Within vdW-DF3-opt2, A15 AlNb₃ is found to have a formation enthalpy of -0.17 eV per atom. Experimentally, it has a formation enthalpy of -77 kJ/mol (powder, 298 K, Knudsen effusion vapour pressure).
Cu₂La (space group P6/mmm, hexagonal) was studied in BLYP, where its formation enthalpy equals -0.36 eV per atom.
alpha-SiZr was studied in rVV10, where its formation enthalpy equals -0.83 eV per atom. In experiments on SiZr (Pnma), the formation enthalpy is -37 kcal/mol (FeB type, 298 K).
Within revPBE+D3, Li₂Se₄SnZn (space group Pc, monoclinic) is found to have a formation enthalpy of -0.78 eV per atom.